Simulation summary

Crystal, Symmetry, Case, Theory, Remark, Result, observed
FeNi2, I4/mmm, +2.4% biaxial strain in the (001) plane, LDA, -, average DOS within approximately ±0.2 eV of the Fermi level 0.777 states/eV per atom; Fermi velocity averaged over the Fermi surface 3.813 10⁵ m/s; spin polarization near the Fermi level -59.06 %; maximum site-projected spin moment 2.746 μB, -
ordered Sn0.5Ge0.25Si0.25N, "Cm, no. 8", -, vdW-DF, doubtful: it includes the strain energy of another functional's geometry, formation energy per atom -0.13 eV per atom, -
cubic SrZrO3, Pm-3m, -, HSE06, -, calculated E_g^dir 5.299 eV, -
ordered Hg0.5Zn0.5S, "P3m1, no. 156", +0.5% biaxial strain in the (10-10) plane, Stillinger-Weber (force field), -, mean atomic volume 22.4 Å^3/atom, -
ordered InSe0.75S0.25, "P-6m2, no. 187", -, r²SCAN+D3(BJ), -, directional harmonic mean hole mass ⟨1/m_h*⟩⁻¹ 0.258 m_0; ΔE vs. P3m1 order 0.016 meV atom⁻¹, -
ZnSn2Pb3S6, "P4mm, no. 99", at 0.5 GPa, LDA, -, mean atomic volume 22.7 Å^3/atom, -
ZrSnS4, -, sheet, GGA-PBE, -, ionization potential (IP) 6.60 eV, -
Cu2Mg3O5, "I4/mmm, no. 139", -, PBEsol+U, -, mean atomic volume 9.1 Å^3/atom, -
VTa3O10, "Pm, no. 6", -, GGA-PBE, -, mean atomic volume 13.7 Å^3/atom, -
Sn3As4, "P-43m, no. 215", -, PBEsol+D3(BJ), -, mean atomic volume 25.8 Å^3/atom, -
Sn3N4, I-43d, -, PET-OMat-S (machine-learned potential), -, isotropic shear modulus μ (Hill approximation) 43.87 GPa; Hill-averaged Young's modulus 113.1 GPa; energy per atom referenced to the P63/m structure 19.73 meV atom⁻¹; ν (Hill average) 0.289; Vickers hardness (empirical model) 6.624 GPa; longitudinal wave velocity of the polycrystalline aggregate 4.803 km/s, "Sn3N4 (Fd-3m): nanoindentation hardness = 13 GPa (polycrystal, load 0.003 N, nanoindentation); Sn3N4 (γ, spinel, Fd-3m): shear modulus = 64 GPa (nanoindentation)"
PbNi2V2, "Pmc21, no. 26", -, GGA-PBE, -, magnetic moment 0.00 Bohr magnetons per atom, -
VLiF5, "C2/c, no. 15", no spin, GGA-PBEsol, doubtful, lattice parameter a 8.146 angstrom; cell length b 6.572 angstrom, -
Cu3Mn2, "I4/mmm, no. 139", -1% uniaxial strain along [100], MACE-MPA-0 (machine-learned potential), -, mean atomic volume 13.1 Å^3/atom, -
Zr2VCN2, P-3m1, -, PET-OMat-S (machine-learned potential), without LO-TO splitting, highest phonon wavenumber at q = 0 (without LO–TO splitting) 599 cm-1, -
PbZrCa2O6, "P4/mmm, no. 123", -, GGA-PBE, -, "lowest q = 0 optical phonon frequency ν_opt (minus sign if imaginary) -227.3 cm-1; mean electronic dielectric constant ε_∞ 4.929; n_avg (long-wavelength limit, mean over directions) 2.220; optical birefringence (extraordinary minus ordinary) -0.029", -
Co2NiSi6, P-3m1, at 8 GPa, optB88-vdW, -, mean atomic volume 12.5 Å^3/atom, -
CaCO3, "Pnma, no. 62", +1% biaxial strain in the (010) plane, PBE+D3(BJ), -, CBM effective mass 1.40 m_0, -
NaLiTa2O6, R3, -, HSE06@PBE, -, calculated E_g^dir 6.482 eV, -
AgBa2Sb, "Fm-3m, no. 225", -0.5% biaxial strain in the (110) plane, MACE-MPA-0 (machine-learned potential), without LO-TO splitting, highest phonon wavenumber at q = 0 (without LO–TO splitting) 93 cm-1, -
ordered Sn0.5Si0.5Se2, "P2, no. 3", -, PBE+D3(BJ), doubtful, CBM effective mass 0.56 m_0, -
InCo3N, "Pm-3m, no. 221", +1% uniaxial strain along [111], GGA-PBE, -, lattice parameter a 3.858 angstrom; density ρ 8.838 g cm⁻³; mean distance to the closest neighbouring atom 2.086 angstrom; d_min(N–first shell) 1.929 angstrom; first-shell N bond distance (max.) 1.929 angstrom; average transverse strain -0.296 %, unstrained InCo3N (Pm-3m): a = 3.854 Å (powder diffraction)
Os, "P63/mmc, no. 194", at 7.5 GPa, r²SCAN, -, average DOS within approximately ±0.2 eV of the Fermi level 0.556 states/eV per atom; Fermi velocity averaged over the Fermi surface 8.387 10⁵ m/s; melting point 3462 K, Os (P63/mmc) at ambient pressure: melting point = 3045 °C (approximate)
K2Be2AsBi, "P-6m2, no. 187", -, PET-OMAD-S (machine-learned potential), -, mean atomic volume 25.5 Å^3/atom, -
AlNbHfC, "P-3m1, no. 164", -, GGA-PBE, -, mean atomic volume 15.7 Å^3/atom, -
Sc2S3, C2/m, +1% uniaxial strain along [010], SevenNet-0+D3(BJ) (machine-learned potential), -, mean atomic volume 20.5 Å^3/atom, -
BiAuSr, "P63/mmc, no. 194", -, GGA-PBEsol, -, calculated E_gap 0.00 eV, -
MoSnS4, "Imma, no. 74", -, GGA-PBEsol, -, lattice parameter a 6.546 angstrom; cell length b 7.549 angstrom; c-axis lattice parameter 10.61 angstrom; density ρ 4.345 g cm⁻³; mean distance to the closest neighbouring atom 2.427 angstrom, -
Ti2Pt2GeSi, P-4m2, -, GGA-PBEsol, -, formation energy per atom -0.94 eV per atom, -
NbAs, "I41md, no. 109", on the lattice of NbP, GGA-PBEsol, -, isotropic shear modulus μ (Hill approximation) 112.5 GPa; Hill-averaged Young's modulus 295.7 GPa; c11 405.6 GPa; c12 243.7 GPa; c13 201.2 GPa; c33 314.7 GPa, -
In2Al3P5, R3m, -, PET-OMat-S (machine-learned potential), -, isotropic shear modulus μ (Hill approximation) 38.79 GPa; Hill-averaged Young's modulus 98.64 GPa; ν (Hill average) 0.272; Vickers hardness (empirical model) 5.857 GPa; longitudinal wave velocity of the polycrystalline aggregate 6.061 km/s; isotropic aggregate V_S 3.394 km/s, -
GaB7N8, "Imm2, no. 44", at 1 GPa, GFN1-xTB (tight binding), -, mean atomic volume 9.8 Å^3/atom, -